Computed values

When the zirconium iridium gallium germanide Zr3IrGa3Ge2 (#189) is calculated with r2SCAN meta-GGA, the theoretical band gap including spin-orbit coupling is 0.00 eV.
When the Sc-Ta-Fe compound Sc2TaFe (#99) is calculated with r2SCAN meta-GGA, the theoretical band gap including spin-orbit coupling is 0.00 eV.
When the Hf-Ti-Ag-Au compound HfTiAgAu (#99) is calculated with r2SCAN meta-GGA, the theoretical band gap including spin-orbit coupling is 0.00 eV.
We ran r2SCAN meta-GGA on the vanadium gold carbide V3AuC (#221) and found that its theoretical band gap including spin-orbit coupling is 0.00 eV.
We ran r2SCAN meta-GGA on anti-ThCr2Si2-type BiEr2O2 (remark: 4f levels left out) and found that its theoretical band gap including spin-orbit coupling is 0.00 eV.
When the platinum telluride PtTe2 (#164) is calculated with HSE06 hybrid DFT, the theoretical band gap including spin-orbit coupling is 0.00 eV. Experimentally, PtTe2 (1T monolayer, P-3m1) has a band gap of 0.51 eV (monolayer, film, scanning tunneling spectroscopy).
When the aluminum oxide Al2O3 (#13) is calculated with HSE06 hybrid DFT, the theoretical band gap including spin-orbit coupling is 6.30 eV. Experiment gives Al2O3 (phase not stated) a band gap of 8.85 eV (perpendicular orientation).
When Ta4AuSiC2 (P-6m2) is calculated with r2SCAN meta-GGA, the theoretical band gap including spin-orbit coupling is 0.00 eV.
We ran HSE06 hybrid DFT on the protactinium ruthenium phosphide PaRuP (#187) and found that its theoretical band gap including spin-orbit coupling is 0.00 eV.
We ran HSE06 hybrid DFT on YBi15Ti12O48 (P1) and found that its theoretical band gap including spin-orbit coupling is 3.34 eV.
We ran HSE06 hybrid DFT on Ta2TeSe8 (I422) and found that its theoretical band gap including spin-orbit coupling is 0.00 eV.
We ran r2SCAN meta-GGA on the Ca-La-Ni-Ir compound CaLaNiIr (#38) and found that its theoretical band gap including spin-orbit coupling is 0.00 eV.
We ran r2SCAN meta-GGA on the Hf-Zr-Al compound Hf2ZrAl2 (#127) and found that its theoretical band gap including spin-orbit coupling is 0.00 eV.
When the Ca-Pt-Au compound Ca3Pt8Au (#160) is calculated with r2SCAN meta-GGA, the theoretical band gap including spin-orbit coupling is 0.00 eV.
When TaCe3O6Br3 (#176) is calculated with r²SCAN+U, the theoretical band gap including spin-orbit coupling is 0.00 eV.
We ran r²SCAN+rVV10 on Y3SbSe2 (#71) and found that its theoretical band gap including spin-orbit coupling is 0.00 eV.
When the Mn-Rh-Au compound Mn2RhAu6 (#12) is calculated with r2SCAN meta-GGA, the theoretical band gap including spin-orbit coupling is 0.00 eV.
We ran r²SCAN+rVV10 on RbTe6 (C2/c) and found that its theoretical band gap including spin-orbit coupling is 0.00 eV.
We ran r2SCAN meta-GGA on Ba2Pt4AuAs3 (P-4m2) and found that its theoretical band gap including spin-orbit coupling is 0.00 eV.
When the zirconium tin silicide Zr5Sn3Si (#193) is calculated with r2SCAN meta-GGA, the theoretical band gap including spin-orbit coupling is 0.00 eV.
When the U-Fe-Al compound U2FeAl20 (#121) is calculated with r2SCAN meta-GGA, the theoretical band gap including spin-orbit coupling is 0.00 eV.
When Hf6CP2 (#14) is calculated with r2SCAN meta-GGA, the theoretical band gap including spin-orbit coupling is 0.00 eV.
When the magnesium rhodium antimonide Mg2Rh3Sb2 (#160) is calculated with r2SCAN meta-GGA, the theoretical band gap including spin-orbit coupling is 0.00 eV.
We ran HSE06 hybrid DFT on the calcium gold arsenide Ca2AuAs (#38) and found that its theoretical band gap including spin-orbit coupling is 0.00 eV.